Computed values

| Crystal | Symmetry | Case | Functional | Remark | Result | experimental value |
|---|---|---|---|---|---|---|
| Ba3LaTl4 | P4/mmm | - | r²SCAN | - | enthalpy of formation -0.5 eV/atom | - |
| Tb(SH)S | P2_1/m | - | r²SCAN+rVV10 | - | enthalpy of formation -1.6 eV/atom | - |
| barium zinc niobate | P-3m1 | - | r²SCANh | - | calculated electronic band gap 4.2 eV | - |
| Rb2Sb4S7 | P21/c | - | HSEsol | - | average volume per atom 28 A^3/atom | volume 28.39 Å³/atom (diffraction) |
| Ba3VO6 | Cmc2_1 | - | HSE | - | calculated lowest direct bandgap 1.15 eV | - |
| Ti2ZnO | Cmcm | - | r²SCAN | the magnetic order is undecided | largest local moment 0.39 μB; saturation magnetization 0.00 T; magnitude of the spin polarisation of the Fermi-level density of states 0.00 %; E(lowest non-FM order) − E(FM) -3 meV per magnetic atom | - |
| La2OSe2 | P2_1/c | - | AMSET without the carriers' screening of phonons (r²SCAN's bands fitted to HSE06's, with spin-orbit coupling) | - | AMSET hole drift mobility at T = 600 K 2 cm2/V·s; p-type PF_max (AMSET, 600 K) 2.3 μW/(cm K²); AMSET-predicted Seebeck coefficient α at nh = 10¹⁹ cm⁻³ and T = 600 K 430 uV/K; maximum p-type thermoelectric figure of merit at 600 K (assumed κL) 0.13; AMSET hole mobility along the second-best axis at 600 K 1 cm2/V·s; polar optical phonon scattering rate of holes in the pure crystal at 600 K 497.5 per ps | - |
| BaSi2O5 | C2/c | - | HSE | - | calculated lowest direct bandgap 6.57 eV | - |
| molysite (FeCl3) | R-3 | - | r²SCAN+U+rVV10 | - | compression modulus 20 GPa | - |
| LiLa3MnO7 | P2_1/m | - | r²SCAN | - | largest local moment 2.39 μB; saturation magnetization 0.00 T; E(lowest non-FM order) − E(FM) -7 meV per magnetic atom | - |
| (0001) Sr3GeN3 surface | R-3 | - | r²SCAN | - | surface energy γ 0.7 J/m² | - |
| In3GaO6 | Ia-3 | - | r²SCAN+rVV10 | - | average volume per atom 12 A^3/atom | - |
| wurtzite zinc oxide | P6_3mc | - | r²SCANh | without LO-TO splitting | highest phonon wavenumber at q = 0 (without LO–TO splitting) 556 cm-1 | highest zone-centre phonon 552 cm⁻¹ (the silent B1 mode, at 10 K, by inelastic neutron scattering, on a single crystal) |
| LiInCr4S8 | F-43m | - | r²SCAN | without LO-TO splitting | highest phonon wavenumber at q = 0 (without LO–TO splitting) 387 cm-1 | - |
| MgZn3Te4 | I-42m | - | r²SCAN's bands fitted to HSE06's (with spin-orbit coupling) | - | HSE06+SOC band gap of the bands used 2.11 eV | - |
| manganese distannide | I4/mcm | - | r²SCAN | - | degree of cancellation of the positive thermal expansivity contribution by negative-γ phonon modes at T = 300 K (r2SCAN meta-GGA) 0.00 %; direction-averaged CLTE at 300 K (full QHA with r2SCAN) 28.8 ppm/°C; Young's modulus × (r2SCAN average linear CTE at 300 K)² 58.8 J/(m³ K²) | - |
| PbSb2Te4 | R-3m | (0001) surface | r²SCAN+rVV10 | - | ionisation energy 5.3 eV | - |
| Sr2OTe | P4/nmm | - | HSEsol | - | calculated electronic band gap 2.7 eV | - |
| CuMgS3 | C2/c | - | r²SCAN | - | average volume per atom 19 A^3/atom | - |
| Ga3AlO6 | P-1 | - | Boltzmann equation in r²SCAN | - | Wigner coherence term as a fraction of the total lattice thermal conductivity at 300 K (r2SCAN, Boltzmann transport) 2.79 %; κL,max/κL,min at 300 K (r2SCAN, BTE) 1.32; r2SCAN BTE phonon thermal conductivity κph in the direction of poorest heat conduction at 300 K 13.25 W m-1 K-1; ⟨Γ/ω⟩ (phonon BTE, r2SCAN, 300 K) 1.12 %; lattice thermal conductivity (κxx + κyy + κzz)/3 at 300 K in r2SCAN 15.72 W m-1 K-1 | - |
| K2NiF4-type barium orthostannate | - | - | phonons at Γ and the response to a field (r²SCAN) | - | εs (AMSET input) 17.3; effective POP energy 52 meV | - |
| GeBrF3 | Cmc2_1 | - | HSE06+D3 | - | average volume per atom 22 A^3/atom | - |
| RbEr2Cu3S5 | Cmcm | - | r²SCAN | 4f moments left out | net magnetization 0.0 μB/atom | - |
| HfTaC2 | R-3m | - | G₀W₀@r²SCAN | - | G0W0 electron lifetime at 2 eV 10.6 fs; inelastic mean free path of electrons at 2 eV from one-shot GW 8.3 nm; inelastic mean free path of electrons at 5 eV from one-shot GW 1.9 nm; G0W0 hole lifetime at 2 eV 17.7 fs; hole IMFP at 2 eV (G0W0) 12.9 nm | - |